compound & space group & theory & result & observed \\
\hline
hexagonal CaFeOS & P6$_{3}$mc, no. 186 & PBEsol+U+V & d share of the valence-band top by PBEsol+U+V 23 %; mean U by linear response 7.14 eV; mean V to the ligands by linear response 0.93 eV & - \\
marcasite-type MnSb$_{2}$ & - & r2SCAN+rVV10 & volume 24 Å³ per atom & - \\
tetragonal BaSrZr$_{2}$O$_{3}$N$_{2}$ & P4/nmm, no. 129 & PBEsol & volume 16 Å³ per atom & - \\
monoclinic sodium vanadium oxide NaV$_{2}$O$_{4}$ & P2$_{1}$/m, no. 11 & r²SCAN & volume 12 Å³ per atom & NaV2O4 (C2/c): volume = 11.58 Å³/atom (293 K, diffraction) \\